PtCu6 [I4/mmm]
functional: PBEsol
formation energy: -0.03 eV per atom

Cs2NaMnH6 [P-3m1, trigonal]
functional: PBEsol
remark: doubtful: the gap is so narrow that the bands may be crossed or inverted
theoretical band gap: 0.05 eV

La3Cu2Zn [P4/mmm, tetragonal], (110) surface, 7.7 Å thin film
functional: PET-OMAD-S (machine-learned potential)
surface energy: 0.75 J/m²

Mn3ZnC2 [P63/mmc, hexagonal], Cr_Mn (3-fold site), sublattice concentration 1/24
functional: PBEsol
density of states within about 0.4 eV of the Fermi level: 0.605 states/eV per atom
spin polarisation near the Fermi level: -8.64 %
net spin moment of the cell: 41.77 μB
largest spin moment on one atom: 1.912 μB

molybdenum(III) iodide [Pmmn, orthorhombic]
functional: r2SCAN+rVV10
lattice constant a: 6.522 Å
lattice constant b: 12.36 Å
lattice constant c: 7.136 Å
lab value: a = 12.318, b = 6.409, c = 7.118 Å (orthorhombic, dimerized chains, single crystal, 295 K, single-crystal x-ray diffraction, on the paper's own axes)

wurtzite zinc monosulfide [P63mc, hexagonal], Ag_Zn, sublattice concentration 1/18
functional: LDA
remark: doubtful
net spin moment of the cell: 0.271 μB
largest spin moment on one atom: 0.055 μB

In5AlAs6 [R3], neutral Cu interstitial, 24-atom cell
functional: r2SCAN+rVV10
theoretical widest gap near the Fermi level: 0.391 eV
theoretical gap between filled and empty levels: 0.000 eV

Pt5Sn2 [P4/mmm, tetragonal]
functional: PET-OMat-S (machine-learned potential)
bulk modulus: 170 GPa

SnSSe [P63mc], Ga substituting for Sn, 1 in 8
functional: rVV10
remark: doubtful: it relaxed to a cell whose proportions differ from the given one's by over 8%
substitution energy: 0.56 eV

MnRhP [Pnma]
functional: r2SCAN
density of states within about 0.4 eV of the Fermi level: 0.371 states/eV per atom
spin polarisation near the Fermi level: -11.73 %
shear modulus (Hill average): 70.41 GPa
Young's modulus (Hill average): 183.5 GPa
largest spin moment on one atom: 3.652 μB
Poisson's ratio (Hill average): 0.303

ilmenite lithium metaniobate, K_Li, sublattice concentration 1/8
functional: r2SCAN
theoretical widest gap near the Fermi level: 4.408 eV
theoretical gap between filled and empty levels: 4.408 eV
lab value: undoped LiNbO3 (R3c): band gap = 4.0 eV (approximate)

Ag4Al3 [Immm]
functional: r2SCAN+D4
density of states within about 0.4 eV of the Fermi level: 0.252 states/eV per atom

YIn3N4 [Pm-3m, cubic], C_N (next to 6 In), 6.25% C doping
functional: PBEsol
density of states within about 0.4 eV of the Fermi level: 0.329 states/eV per atom

Pt2Sn3 [P63/mmc, hexagonal], Ga_Sn (10-fold site), 4.17% Ga doping
functional: BEEF-vdW
remark: doubtful: differences from other cells or methods may come from unequal k-meshes, smearings or other settings
density of states within about 0.4 eV of the Fermi level: 0.357 states/eV per atom

MnPd3Al4 [P4/mmm, tetragonal], (110) surface, 4.2 Å thin film
functional: HSE12
net magnetic moment: 0.48 μB per atom

Li2BaCd2Ge2 [R-3m, rhombohedral]
functional: PET-MAD-S 1.6 (machine-learned potential)
shear modulus (Hill average): 31.60 GPa
Young's modulus (Hill average): 74.42 GPa
elastic constant C11: 105.4 GPa
elastic constant C12: 22.79 GPa
elastic constant C13: 9.52 GPa
elastic constant C33: 65.03 GPa

L12 Fe3Pt [Pm-3m], Sb substituting for Fe, 1 in 24
functional: PBEsol
substitution energy: -0.06 eV

AgZn2GaSe4 [Pm], Br substituting for Se (next to 1 Ga and 3 Zn), 1 in 16
functional: LDA
theoretical gap between filled and empty levels: 0.000 eV

LaScNi2Sn2 [C2/m, monoclinic], neutral V_Sc, relative to the pure elements, supercell of 24 atoms
functional: r2SCAN
formation energy: 3.16 eV

D022 niobium trialuminide, (100) surface, 9.6 Å thin film
functional: r2SCAN+rVV10
remark: doubtful: it includes the strain energy of another functional's geometry
surface energy: 2.37 J/m²

SbS [P-3m1, trigonal], Te_Sb (site 2 of 3), sublattice concentration 1/18
functional: r2SCAN+D3(BJ)
remark: doubtful: the cells may differ in a second way, such as a distortion that only some of them made, so their differences needn't come from the stated change
substitution energy: 0.83 eV

CsNa2H3 [Immm], neutral H vacancy (4-fold site), 30-atom cell
functional: PBEsol+D3(BJ)
net spin moment of the cell: 0.999 μB
largest spin moment on one atom: 0.019 μB

Ti3ZnCN [P-3m1, trigonal], neutral Zn_Ti (next to 3 N), relative to the pure elements, supercell of 48 atoms
functional: HSE06
remark: doubtful: it includes the strain energy of another functional's geometry
formation energy: 2.39 eV

TiTa6Nb2 [P-3m1, trigonal], (10-10) surface, 8.0 Å thin film
functional: HSEsol
work function: 3.91 eV

BaFeRhAs2 [I-4m2, tetragonal]
functional: PBEsol
elastic constant C33: 103.6 GPa
elastic constant C44: 41.76 GPa
Poisson's ratio (Hill average): 0.270
longitudinal speed of sound in a polycrystal: 4.460 km/s
transverse speed of sound in a polycrystal: 2.505 km/s
elastic Debye temperature: 306.4 K

iron monostannide, (10-11) slab, around 8 angstroms thick, outermost tin swapped out for lead
functional: r2SCAN
density of states within about 0.2 eV of the Fermi level: 0.460 states/eV per atom
spin polarisation near the Fermi level: -29.73 %
largest spin moment on one atom: 2.939 μB

YMn2PN [Cmcm, orthorhombic], (100) surface, 3.6 Å thin film
functional: HSE06
net magnetic moment: 1.80 μB per atom

OsRu2Pd4 [C2/m, monoclinic]
functional: r2SCAN
density: 13.56 g/cm³
mean distance to the nearest neighbour: 2.642 Å
lattice constant a: 8.622 Å
lattice constant b: 3.813 Å
lattice constant c: 6.159 Å
β of the conventional cell: 98.24 °

KScSe2 [R3m], (11-20) surface, 5.9 Å film
functional: optB88-vdW
electron affinity: 3.20 eV

chalcopyrite CuBS2, Zr_Cu, sublattice concentration 1/10
functional: r2SCAN+D3(BJ)
substitution energy: 2.22 eV

Pb2SnS3, (100) film, about 8 Å thick ({110} on the underlying cubic axes)
functional: HSE06
ionization potential: 4.85 eV

TaAu4 [I4/mmm, tetragonal]
functional: PBEsol
density of states within about 0.2 eV of the Fermi level: 0.427 states/eV per atom